| Formula | Symmetry | System | Theory | Remark | Result | measured |
|---|---|---|---|---|---|---|
| Ca7As3O2 | I4/mmm | - | DFT (LDA) | - | density of states within about 0.4 eV of the Fermi level 0.433 states/eV per atom | - |
| ferberite (WFeO4) | - | - | SCAN | - | density of states within about 0.4 eV of the Fermi level 0.405 states/eV per atom; spin polarisation near the Fermi level -99.27 %; largest spin moment on one atom 3.704 μB | ordered moment = 4.75 μB (for Fe, 30 K, neutron powder diffraction) |
| Zr3Si | #221 | - | HSE12 | - | density of states within about 0.4 eV of the Fermi level 0.696 states/eV per atom | - |
| LiZrNiIn | P-43m | - | hybrid DFT (HSE06) | - | density of states within about 0.4 eV of the Fermi level 0.244 states/eV per atom | - |
| MnNi5Ag6 | Immm | - | rMS-RPBEl | - | density of states within about 0.4 eV of the Fermi level 0.901 states/eV per atom; spin polarisation near the Fermi level -44.54 %; largest spin moment on one atom 4.037 μB | - |
| C18H12AuS12 | #2 | - | HSE06+D3(BJ) | - | density of states within about 0.4 eV of the Fermi level 0.074 states/eV per atom | - |
| Zr6CN4O | #5 | -3% (001) biaxial strain | DFT-PBEsol | - | density of states within about 0.4 eV of the Fermi level 0.297 states/eV per atom; energy relative to the unstrained cell 31.25 meV/atom; mean in-plane stress, positive in tension -14.35 GPa | - |
| AlNb3N2 | #194 | under biaxial strain of -3% in the (0001) plane, other dimensions fixed | DFT (r2SCAN) | - | density of states within about 0.4 eV of the Fermi level 0.597 states/eV per atom; energy relative to the unstrained cell 34.06 meV/atom; mean in-plane stress, positive in tension -11.16 GPa | - |
| W3VS8 | P-6m2 | - | r²SCAN+rVV10 | - | density of states within about 0.4 eV of the Fermi level 0.106 states/eV per atom; spin polarisation near the Fermi level -46.90 %; largest spin moment on one atom 0.979 μB | - |
| Y8Te3 | #166 | - | DFT (r2SCAN) | - | density of states within about 0.4 eV of the Fermi level 1.077 states/eV per atom | - |
| Ti2MnPt2CoAl2 | C222 | P-4m2 order | DFT-PBEsol | - | density of states within about 0.4 eV of the Fermi level 0.653 states/eV per atom; spin polarisation near the Fermi level -10.60 %; largest spin moment on one atom 1.017 μB | - |
| SnIn3Ag8 | #160 | - | HSEsol | doubtful: the k-mesh, or the interpolation on it, may be too coarse | density of states within about 0.4 eV of the Fermi level 0.282 states/eV per atom | - |